DFT results

Within RPBE, Ca2TiSiO6 (P4/mmm) is found to have a calculated direct band gap of 2.554 eV.
Experimentally, unstrained SiO2 (P42/mnm) has an optical gap of 8.75 eV (single crystal, 290 K, optical absorption threshold). SiO2 (P6222) (-2.4% biaxial strain in the (0001) plane) was studied in DFT (PBEsol), where its calculated direct band gap equals 5.617 eV.
InGaSe2 (P-6m2) was studied in DFT (r2SCAN), where its calculated direct band gap equals 0.914 eV.
In the lab, HfSe2 (P-3m1) shows a smallest direct gap of 2.02 eV (1T, reflectivity). 1T-HfSe2 (P-3m1) was studied in rev-vdW-DF2, where its calculated direct band gap equals 1.497 eV.
Measurements on unstrained AgGaO2 (Pna21) find a band gap of 2.19 eV (powder). Within HSE06@PBE, 2H-silver gallate ((0001) biaxial strain, ε$_{∥}$ = -3.6%, ε$_{⊥}$ = 0) is found to have a calculated direct band gap of 3.370 eV.
ScGa$_{2}$AlO$_{6}$ (Cm, monoclinic) was studied in SCAN, where its calculated direct band gap equals 4.209 eV.
Within HSE06@PBE, ordered HfGe$_{0.5}$Si$_{0.5}$O$_{4}$ (I$\bar{4}$m2, tetragonal) (+4.5% shear deformation between [110] and [001]) is found to have a calculated direct band gap of 6.737 eV.
When unstrained KSrCO3F (P-6m2) is measured, the optical gap is 6.36 eV (single crystal, UV transmission cut-off wavelength). Within HSE06@PBE, KSrCO$_{3}$F (P$\bar{6}$m2, hexagonal) (+1.5% strain along [0001], no Poisson relaxation) is found to have a calculated direct band gap of 5.937 eV.
Within HSE06@PBE, ordered Mg$_{0.125}$Cd$_{0.875}$S$_{0.75}$Se$_{0.25}$ (P3m1, trigonal) is found to have a calculated direct band gap of 1.635 eV.
Within DFT (r2SCAN), Rb$_{2}$CdSeSO$_{6}$ (R$\bar{3}$m, rhombohedral) is found to have a calculated direct band gap of 4.109 eV.
In experiments on HGaO2 (α, Pnma), the optical gap is 5.27 eV (direct allowed transition, sol-gel dip-coated film on quartz, UV-VIS absorption). Within HSE06@PBE, diaspore-type HGaO$_{2}$ (+0.75% strain applied along the [010] axis) is found to have a calculated direct band gap of 5.319 eV.
Experiment gives Mg0.5Zn0.5O (alloy, P63mc) a band gap of 4.5 eV (film). Within HSE06@PBE, ordered Mg$_{0.5}$Zn$_{0.5}$O (R3m, rhombohedral) (biaxial ε$_{∥}$ = +1%, (0001) plane) is found to have a calculated direct band gap of 3.305 eV.
In$_{2}$AlP$_{2}$As (I$\bar{4}$m2, tetragonal) was studied in DFT-LDA, where its calculated direct band gap equals 0.841 eV.
When unstrained GaSe (R3m) is measured, the band gap is 2.1 eV (Photoluminescence). gamma-GaSe (R3m) (+1.6% biaxial strain in the (0001) plane) was studied in HSE06@PBE (remark: doubtful: the step to a band edge, which was taken from another method's bands, may not hold here), where its calculated direct band gap equals 0.861 eV.
Within r2SCAN+D3(BJ), MoSSe (Cm, monoclinic) (external pressure of 0.5 GPa) is found to have a calculated direct band gap of 1.278 eV.
Within hybrid DFT (HSE06), ordered AlP$_{0.25}$As$_{0.75}$ (Amm2, orthorhombic) ((001) biaxial strain, ε$_{∥}$ = +2.25%, ε$_{⊥}$ = 0) is found to have a calculated direct band gap of 2.068 eV.